DFT results

compound, symmetry, theory, remark, formation energy [eV per atom], observed
CaMgTe2, No. 166, r2SCAN, -, -1.4, -
Ca4TeSe3, No. 166, PET-OMat-S+D3(BJ) (machine-learned potential), -, -2.0, -
In3AlS6, No. 146, LDA, -, -0.8, -
CuAlSi2O6, No. 155, HSE06, -, -2.2, -
CuCdAlS3, Cm, HSE06, -, -0.9, -
NiO, R-3m, RPA@r²SCAN, doubtful: it includes the strain energy of another functional's geometry, -1.1, "formation enthalpy -239.7 kJ/mol, or -1.242 eV/atom (powder, 298 K, experimental value from Kubaschewski's thermochemical tables)"
CuAl6Si2, No. 189, HSE06, doubtful: it includes the strain energy of another functional's geometry, 0.0, -
CoPt2Cu, Pmmm, OFR2, -, -0.1, -
KCuSe, Cmcm, HSE06, -, -0.8, -
YInGe2O7, No. 5, LDA, doubtful: it includes the strain energy of another functional's geometry, -2.4, -
Ti2Si, No. 140, PBEsol, -, -0.7, -
HfZr4MoN6, No. 156, PBEsol, -, -1.6, -
HfTa4NbC6, No. 156, rMS-RPBEl, -, -0.7, -
MgPt6Al, P4/mmm, PBEsol, -, -0.6, -
KCaYF6, No. 174, r2SCAN, -, -4.1, -
Ga3InN3As, No. 156, PBEsol, -, -0.3, -
Cs2SnCl4Br2, C2/m, PBEsol, -, -1.5, -
Sr2ScO3H, No. 107, RPA@r²SCAN, -, -2.8, -
MgCd2Pd3Zn2, No. 71, rev-vdW-DF2, doubtful: it includes the strain energy of another functional's geometry, -0.4, -
TaCuSi2, No. 129, PET-OMat-S (machine-learned potential), -, -0.3, -
LaBiO4, No. 88, r2SCAN, -, -2.1, -
La3Y3Bi3TeSe2, No. 8, PET-MAD-S 1.6 (machine-learned potential), -, -1.6, -
AuPdIn, No. 12, r²SCAN+SOC, -, -0.4, -
BaSrN6Cl2, No. 6, HSE06, -, -0.9, -